Simulation summary

B1 PbSe / PET-OMAD-S (machine-learned potential) / G_VRH 21.63 GPa / Young's modulus (Voigt–Reuss–Hill average) 56.38 GPa / single-crystal elastic constant C11 123.7 GPa / single-crystal elastic constant C12 9.79 GPa / single-crystal elastic constant C44 9.78 GPa / ω_max(Γ) of the simulation cell 74.36 cm-1 [experimental value: shear modulus = 25.9 GPa (clausthalite), Young's modulus = 64.3 GPa (polycrystal, resonant ultrasound spectroscopy), C11 = 123.7 GPa (rock salt, 298 K), C12 = 19.3 GPa (300 K), C44 = 16.42 GPa (rock salt, 195.8 K)]
rock-salt KBr (Fm-3m) / HSE06@PBE / computed E_gap 5.59 eV [experimental value: band gap = 7.5 eV (rock-salt, approximate)]
Mg3CaO4 (Pm-3m, #221) / GGA-PBEsol / average lattice thermal conductivity at 300 K 13.89 W/(m K) / orientation-averaged phonon thermal conductivity at 300 K for isotopically pure material 14.07 W/(m K)
NbSiC2 (P3m1) / PET-MAD-S 1.6 (machine-learned potential) / formation enthalpy -0.07 eV per atom
NaCs3I4 (Pm-3m, #221) / PET-OMAD-S (machine-learned potential) (remark: doubtful: the cell and its end members may not have kept one structure) / ΔH_mix relative to NaI (Fm-3m) and CsI (Fm-3m) 61.64 meV atom⁻¹
AlSb, +1.5% axial strain in the [110] direction / SevenNet-0 (machine-learned potential) / energy relative to the unstrained structure 1.001 meV atom⁻¹ / σ_uniaxial (tensile > 0) 0.696 GPa
HgNa2O2 (I4/mmm, #139), (001)-plane biaxial strain: -3% / GGA-PBEsol (remark: doubtful) / distance from mercury to the closest atom in its first coordination shell 1.976 Å / longest Hg bond length in the first coordination shell 1.976 Å
chalcopyrite GaCuSe2 (I-42d, #122) / GGA-PBEsol / atomic volume 21.5 A^3/atom [experimental value: volume = 21.76 Å³/atom (293 K, diffraction)]
AlRu2Mo (P4/mmm, #123), keeping the TiRu2Al lattice / GGA-PBE / density of states within about 0.2 eV of the Fermi energy 0.665 states/eV per atom / mean Fermi velocity ⟨vF⟩ 3.792 10⁵ m/s
Al2NiRh (P4/mmm, #123) / GGA-PBEsol (remark: without LO-TO splitting) / maximum zone-center phonon frequency (no LO-TO splitting) 402 cm-1
CaCu5-type Cu5Y / GGA-PBEsol / calculated density 7.862 g cm⁻³ / average nearest-neighbour interatomic distance 2.537 Å / lattice parameter a 4.963 Å / cell parameter along the c axis 4.026 Å / mean Y-site bond distance (CN = 18) 3.085 Å [experimental value: a = 5.005, c = 4.097 Å (diffraction)]
HgF2 (Fm-3m), at 3 GPa / GGA-PBEsol / atomic volume 13.9 A^3/atom [experimental value: HgF2 (Fm-3m) at ambient pressure: volume = 14.17 Å³/atom (diffraction)]